{"formula": "SnPbSeTe", "sg": "R3m", "case": "(11-20) surface plane, 4.4 Å thick", "xc": "HSE06@PBE", "conduction band minimum below the vacuum level [eV]": 3.40}
{"formula": "MoTaN2", "sg": "P-3m1", "case": "Sn_Mo center (site 1 of 2), 1/8 substitution", "xc": "vdW-DF-cx", "average DOS within approximately ±0.4 eV of the Fermi level [states/eV per atom]": 0.408}
{"formula": "YLuV2O8", "sg": "I-4m2", "case": "(100) surface, 7.1 Å film", "xc": "DFT (PBE)", "γ_surf [J/m^2]": 0.49}
{"formula": "BiSbSe2Te", "case": "2D sheet", "xc": "r2SCAN meta-GGA", "lattice constant a [Å]": 4.187, "thickness between the outermost atoms [Å]": 7.193}
{"formula": "Hg2MgTe3", "sg": "I-4m2", "case": "(100) surface plane, 6.9 Å thick", "xc": "PBE+D3", "remark": "doubtful: it includes the strain energy of another functional's geometry", "γ_surf [J/m^2]": 0.38}
{"formula": "A15 Mo3Si", "sg": "Pm-3n", "case": "Ge substituting for Si, 1 in 8", "xc": "DFT (PBEsol)", "energy of substitution [eV]": 0.64}
{"formula": "CsCNS", "case": "(100) film, about 8 Å thick, with O for the outermost S", "xc": "HSE06@PBE", "conduction band minimum below the vacuum level [eV]": 0.90}
{"formula": "zinc-blende CuCl", "sg": "F-43m", "case": "(110) surface, 5.6 Å film", "xc": "r2SCAN meta-GGA", "valence band maximum below the vacuum level [eV]": 5.49}
{"formula": "1T-PtSe2", "case": "2D sheet, layer number N = 1", "xc": "r2SCAN meta-GGA", "valence band maximum below the vacuum level [eV]": 5.95}
{"formula": "Sb2AsS2", "sg": "C2/m", "xc": "revPBE+D3(BJ)", "remark": "doubtful", "average DOS within approximately ±0.2 eV of the Fermi level [states/eV per atom]": 0.018}
{"formula": "Nb4Ta2AsP5", "sg": "Cm", "case": "neutral v_P center (site 2 of 5), 36-atom cell, μi = μi(pure element)", "xc": "DFT (PBE)", "remark": "doubtful: it includes the strain energy of another functional's geometry", "formation energy E_f [eV]": 4.14}
{"formula": "Al2GaInO6", "sg": "Cm", "xc": "SevenNet-0+D3(BJ) (machine-learned potential)", "θD^el [K]": 518.2}
{"formula": "Sb", "case": "(0001) slab, t ≈ 15 Å, outermost Sb atoms replaced with Sn", "xc": "DFT (PBEsol)", "theoretical bandgap energy [eV]": 0.00}
{"formula": "SnNiAuIn", "sg": "P3m1", "xc": "PET-OMat-S (machine-learned potential)", "C44 [GPa]": 38.58, "Poisson's ratio νH in the Hill approximation": 0.349, "longitudinal sound velocity vl (polycrystalline) [km s⁻¹]": 3.511, "transverse wave speed cT in a polycrystalline solid [km s⁻¹]": 1.692, "θD^el [K]": 208.1}
{"formula": "1T'-MoTe2", "case": "neutral C_i center, 24-atom cell, μi = μi(pure element)", "xc": "rVV10", "formation energy E_f [eV]": 2.09}
{"formula": "3R-MoS2", "xc": "PBE+D3(BJ)", "theoretical bandgap energy [eV]": 0.75}
{"formula": "CrSiTe3", "sg": "R-3", "case": "2D sheet, layer number N = 1", "xc": "DFT (PBE)", "net magnetization [Bohr magnetons per atom]": 0.60}
{"formula": "Si3CGe2", "sg": "P3m1", "case": "(11-20) surface plane, 5.4 Å thick", "xc": "DFT (PBEsol)", "γ_surf [J/m^2]": 0.80}
{"formula": "ZnO", "case": "neutral H_i center, supercell of 36 atoms", "measured": "undoped ZnO (P63mc): band gap = 3.4 eV (0 K)", "xc": "revPBE", "theoretical largest Eg near the Fermi energy [eV]": 1.058, "theoretical HOMO-LUMO gap [eV]": 0.000}
{"formula": "Sn3Se2Te", "sg": "P-3m1", "case": "Br substituting for Te, 1 in 4", "xc": "DFT (PBE)", "lattice constant a [Å]": 4.389, "lattice constant c [Å]": 10.65, "average of the 6 shortest interatomic distances from the doping site [Å]": 3.238, "lattice volume change on a per-atom basis [%]": 1.054}
{"formula": "Al2NP", "sg": "P3m1", "case": "Cd_Al center (4-fold site), -2% biaxial strain in the (0001) plane (indexed on the ordered cell), 1 in 18", "xc": "DFT (PBEsol)", "lattice constant a [Å]": 3.390, "lattice constant c [Å]": 5.912, "average nearest-neighbor distance at the doped site [Å]": 2.182, "lattice volume change on a per-atom basis [%]": 1.590}
{"formula": "CrSr3N3", "sg": "P63/m", "case": "(0001) surface plane, 5.3 Å thick", "xc": "PET-OMat-S (machine-learned potential)", "γ_surf [J/m^2]": 0.45}
{"formula": "Ti4Mo2AlSn", "sg": "R-3m", "xc": "WC", "average DOS within approximately ±0.4 eV of the Fermi level [states/eV per atom]": 0.633}
{"formula": "guanajuatite (Bi2Se3)", "case": "(001) surface plane, 5.7 Å thick", "xc": "MACE-MPA-0 (machine-learned potential)", "γ_surf [J/m^2]": 0.21}
{"formula": "BiBr3", "sg": "P-31m", "case": "sheet, 2 layers", "xc": "vdW-DF-cx", "theoretical minimum direct band gap [eV]": 2.797}
{"formula": "MoSSe", "sg": "P-1", "measured": "MoSSe (P3m1): optical gap = 1.68 eV (film, 1 layer, photoluminescence)", "xc": "PBE0", "theoretical largest Eg near the Fermi energy [eV]": 2.023, "theoretical HOMO-LUMO gap [eV]": 2.023}
{"formula": "hcp Pd", "case": "(10-10) surface plane, 4.7 Å thick", "measured": "Pd (Fm-3m): work function = 4.99 eV (Richardson value, thermionic emission)", "xc": "PW91", "work function Φ [eV]": 5.29}
{"formula": "MgSiO3", "case": "(100) film, about 12 Å thick (on the ordered crystal's own axes), with S for the outermost O", "xc": "HSEsol", "conduction band minimum below the vacuum level [eV]": 2.98}
{"formula": "PbGe7", "sg": "Pmm2", "case": "neutral Li_i center, supercell of 32 atoms", "xc": "r2SCAN meta-GGA", "average DOS within approximately ±0.4 eV of the Fermi level [states/eV per atom]": 0.130}
{"formula": "KCsF2", "sg": "P4/mmm", "case": "(110) surface plane, 8.8 Å thick", "xc": "RPBE", "valence band maximum below the vacuum level [eV]": 5.07}
{"formula": "HfZrO4", "sg": "P21/m", "case": "(010) surface, 3.6 Å film", "xc": "DFT (PBE)", "theoretical minimum direct band gap [eV]": 3.669}
{"formula": "WSSe", "sg": "P-6m2", "measured": "WSSe (P3m1): optical gap = 1.89 eV (film, 1 layer, 4 K, reflectance contrast and photoluminescence)", "xc": "DFT-LDA", "theoretical largest Eg near the Fermi energy [eV]": 0.817, "theoretical HOMO-LUMO gap [eV]": 0.817}